formula, symmetry, system, theory, result, observed
zirconium(IV) telluride (ZrTe2), "P-3m1, No. 164", "point defect I_{Te}, doped with 5.56% iodine and biaxially strained by +1% in the (0001) plane", DFT-LDA, DOS within ~0.4 eV of EF 0.355 states/eV per atom, -
K2Mg5Sn3, "I4/mmm, No. 139", "point defect Au_{Mg} (14-fold site), with 10% gold", DFT (PBE), DOS within ~0.4 eV of EF 0.396 states/eV per atom, -
NbWMo2S8, "Pmm2, No. 25", "point defect V_{Mo}⁰ (site 1 of 2), 24-site supercell", r²SCAN+D3(BJ), DOS within ~0.4 eV of EF 0.537 states/eV per atom, -
LiPt3CdZn3, "P-4m2, No. 115", "point defect Au_{Li}, 1/4 substitution", DFT (PBEsol), DOS within ~0.4 eV of EF 0.339 states/eV per atom, -
ScFeGe, "P31m, No. 157", -, DFT (PBE), DOS within ~0.4 eV of EF 0.944 states/eV per atom; spin polarisation in the vicinity of the Fermi level -43.86 %; maximum local spin moment 1.978 μ_B, "ScFeGe (hexagonal Fe2P-type, P-62m): ordered moment = 0.53 μB (single crystal, for Fe, 4 K, single-crystal neutron diffraction)"
tungsten hemiboride (W2B), "I4/mcm, No. 140", "point defect H_{i}⁰, 24-site supercell", DFT-LDA, DOS within ~0.4 eV of EF 0.530 states/eV per atom, -
TiNiSi2, "Pmmm, No. 47", "point defect Co_{Ni}, 1/8 substitution", DFT (PBEsol), DOS within ~0.4 eV of EF 0.529 states/eV per atom, -
Pt3NiSi4, "P21/m, No. 11", -, BLYP, DOS within ~0.4 eV of EF 0.272 states/eV per atom, -
PtAgCuIn, "Pmmm, No. 47", "point defect Zn_{Pt}, with 12.5% zinc", vdW-DF-cx, DOS within ~0.4 eV of EF 0.346 states/eV per atom, -
InAlNSb, "P3m1, No. 156", "point defect V_{Al}⁰, 36-site supercell", DFT (PBEsol), DOS within ~0.4 eV of EF 0.223 states/eV per atom, -
BaHgPb, "C2/m, No. 12", -, DFT (PBE), DOS within ~0.4 eV of EF 0.330 states/eV per atom, -
NbMoPt4Si6, "Pm, No. 6", "point defect Co_{Pt} (site 3 of 4), 1/8 substitution", DFT (PBEsol), DOS within ~0.4 eV of EF 0.288 states/eV per atom, -
half-Heusler MgCuSn, -, -, DFT (PBEsol), DOS within ~0.4 eV of EF 0.343 states/eV per atom, -
NbMoSe4, "P-6m2, No. 187", -, DFT (PBE), DOS within ~0.4 eV of EF 0.401 states/eV per atom, -
GeSiCSn, "R3m, No. 160", -, DFT (PBE), DOS within ~0.4 eV of EF 0.059 states/eV per atom, -
MoCoAl10, R-3, -, DFT-LDA, DOS within ~0.4 eV of EF 0.453 states/eV per atom, -
Sc5Ta5Ge6, "Pm, No. 6", -, DFT (PBE), DOS within ~0.4 eV of EF 0.644 states/eV per atom, -
TiNbCo4, "F-43m, No. 216", -, DFT (PBE), DOS within ~0.4 eV of EF 1.524 states/eV per atom; spin polarisation in the vicinity of the Fermi level -11.08 %; maximum local spin moment 0.426 μ_B, -
alpha-MoB2, P6/mmm, "C substituting for B, 1 in 16", DFT-LDA, DOS within ~0.4 eV of EF 0.469 states/eV per atom, -
diamond-cubic Ge, Fd-3m, -, GFN1-xTB (tight binding), DOS within ~0.4 eV of EF 0.060 states/eV per atom; highest Gamma-point phonon wavenumber of the calculated cell 227.9 1/cm, -
Nb4CN3, Cmmm, -, DFT (PBEsol), DOS within ~0.4 eV of EF 0.415 states/eV per atom, -
BaFe2Al9, P6/mmm, "Ni substituting for Fe, 1 in 4", DFT (PBEsol), DOS within ~0.4 eV of EF 0.423 states/eV per atom, -
Hf3Zr2N5, C2/m, "Sn substituting for Hf (site 2 of 2), 1 in 9", optB88-vdW, DOS within ~0.4 eV of EF 0.296 states/eV per atom, -
TaMoS2Se2, "P3m1, No. 156", "point defect P_{S} (next to 3 Ta), 1/8 substitution", rev-vdW-DF2, DOS within ~0.4 eV of EF 0.365 states/eV per atom, -
ReFe3, "P63/mmc, No. 194", "point defect Cd_{Re}, with 25% cadmium", DFT-LDA, DOS within ~0.4 eV of EF 1.249 states/eV per atom; spin polarisation in the vicinity of the Fermi level -8.93 %; net spin magnetisation per cell 5.451 μ_B; maximum local spin moment 1.165 μ_B, -
HfTaC2, "R-3m, No. 166", "point defect Sc_{Ta}, with 25% scandium", DFT (PBEsol), DOS within ~0.4 eV of EF 0.211 states/eV per atom, -
InLiO, "P4/mmm, No. 123", "point defect Co_{Li}, with 12.5% cobalt", DFT-LDA, DOS within ~0.4 eV of EF 0.305 states/eV per atom; spin polarisation in the vicinity of the Fermi level -45.91 %; net spin magnetisation per cell 1.369 μ_B; maximum local spin moment 1.174 μ_B, -
ZrTiH2, "Pmmm, No. 47", "point defect V_{Zr}⁰, 32-site supercell", PBE+rVV10L, DOS within ~0.4 eV of EF 0.616 states/eV per atom, -
LiMgPdSn-type VFeCoSi, -, -, DFT (PBEsol), DOS within ~0.4 eV of EF 0.689 states/eV per atom; spin polarisation in the vicinity of the Fermi level 60.03 %; maximum local spin moment 1.048 μ_B, -
Nb2CAs MAX phase, -, "point defect B_{C}, with 12.5% boron", DFT (PBEsol), DOS within ~0.4 eV of EF 0.338 states/eV per atom, -
Zr4C3N, R-3m, -, RPBE, DOS within ~0.4 eV of EF 0.172 states/eV per atom, -
dinickel silicide (Ni2Si), "Pnma, No. 62", "point defect V_{Ni}⁰ (site 1 of 2), 24-site supercell", DFT (PBEsol), DOS within ~0.4 eV of EF 0.416 states/eV per atom, -